First-principles data

With r²SCAN, we obtain for λ-BNdO3 a cell volume per atom of 11.8 Å3/atom. In the lab, BNdO3 (Pnma) shows a volume of 11.73 Å³/atom (diffraction).

With r2SCANh, we obtain for Au2BaSiTe4 (I222, no. 23) a cell volume per atom of 33.8 Å3/atom.

Calculations on KMoSbO5 (P21/c) with r2SCAN+rVV10 yield a cell volume per atom of 17.1 Å3/atom.

With r²SCAN, we obtain for AlF5Zn (C2/c, no. 15) a cell volume per atom of 11.3 Å3/atom.

Calculations on CrCsO8TiV2 (Cm, no. 8) with r2SCAN+U yield a cell volume per atom of 11.8 Å3/atom.

With r2SCAN+D4, we obtain for ScTe2 (P-3m1, no. 164) a cell volume per atom of 30.5 Å3/atom.

Calculations on K2O7V2Zn (P-42_1m, no. 113) with r2SCAN+rVV10 yield a cell volume per atom of 16.2 Å3/atom.

Calculations on Al3P3Si10 (Pmm2, no. 25) with r2SCAN+rVV10 yield a cell volume per atom of 20.3 Å3/atom.